Task: estimate the TM result for Sc4N (Cmce).
Answer: atomic volume 20 A^3/atom

Q: What does hybrid DFT (HSE06) give for Zr4C3O (R-3m)?
A: The atomic volume is 13 A^3/atom.

Task: estimate the MACE-MPA-0 (machine-learned potential) result for Al2In2Cu4S6TeSe (P1) (at 0.5 GPa).
Answer: atomic volume 22 A^3/atom

Task: estimate the DFT-PBEsol result for MgLaPO (R-3m).
Answer: atomic volume 19 A^3/atom

Q: What does DFT (r2SCAN) give for Al4Pt3CoNb4 (Pm) (-0.8% uniaxial strain along [010])?
A: The atomic volume is 15 A^3/atom.

Task: estimate the DFT-PBEsol result for GaInSc2O6 (R3) (R3 order with 33% unlike pairs).
Answer: atomic volume 12 A^3/atom

Q: What does PET-MAD-S 1.6 (machine-learned potential) give for PtRh3Y4 (P4/mmm) (+2% biaxial strain in the (110) plane)?
A: The atomic volume is 21 A^3/atom.

Task: estimate the PET-MAD-S 1.6 (machine-learned potential) result for CuScBaS3 (Cmcm).
Answer: atomic volume 21 A^3/atom

Task: estimate the DFT (r2SCAN) result for Ag7Cu2 (P-31m) (at 3 GPa).
Answer: atomic volume 16 A^3/atom

Q: What does DFT-PBEsol give for Cu2In5 (C2/m)?
A: The atomic volume is 21 A^3/atom.

Task: estimate the MACE-MPA-0 (machine-learned potential) result for CuCoIrW (F-43m).
Answer: atomic volume 13 A^3/atom

Q: What does DFT-PBEsol give for Mn2Gd2O7 (C2/m) (-1.2% uniaxial strain along [100])?
A: The atomic volume is 14 A^3/atom.

Measurements on CuFeO2 (R-3m) find a volume of 11.41 Å³/atom (diffraction).
Task: estimate the WC result for CuFeO2 (P63/mmc) (spins parallel).
Answer: atomic volume 10 A^3/atom

Q: What does r²SCAN+rVV10 give for VHf2S2Se4 (P-3m1) (+0.8% uniaxial strain along [0001])?
A: The atomic volume is 23 A^3/atom.

Q: What does r²SCAN+rVV10 give for Bi2As2Se3Te3 (R3m)?
A: The atomic volume is 29 A^3/atom.

Q: What does SevenNet-0+D3(BJ) (machine-learned potential) give for SnGeSSe3 (P3m1) (+1.6% biaxial strain in the (0001) plane)?
A: The atomic volume is 24 A^3/atom.

Task: estimate the hybrid DFT (HSE06) result for PtRu (Pmma).
Answer: atomic volume 14 A^3/atom

Task: estimate the DFT-PBEsol result for LuLa2Mg3N3O3 (C2/m).
Answer: atomic volume 14 A^3/atom

Q: What does r²SCAN+rVV10 give for C18H10Cl2O2Se2 (P-1)?
A: The atomic volume is 11 A^3/atom.

Measurements on Rh (Fm-3m) find a volume of 13.75 Å³/atom (diffraction).
Task: estimate the r²SCAN-L result for rhodium.
Answer: atomic volume 14 A^3/atom

Q: What does HSE06+D3 give for In4Se5S3 (Cm) (Cm order with 33% unlike pairs)?
A: The atomic volume is 25 A^3/atom.

Q: What does DFT (r2SCAN) give for MoRb2OCl5 (I4mm) (+1% biaxial strain in the (110) plane)?
A: The atomic volume is 28 A^3/atom.

Experiment gives USb2 (P4/nmm) a volume of 26.59 Å³/atom (diffraction).
Task: estimate the DFT (r2SCAN) result for USb2 (P4/nmm).
Answer: atomic volume 28 A^3/atom

Task: estimate the DFT-PBEsol result for CuMgRbTe2 (I-4m2).
Answer: atomic volume 29 A^3/atom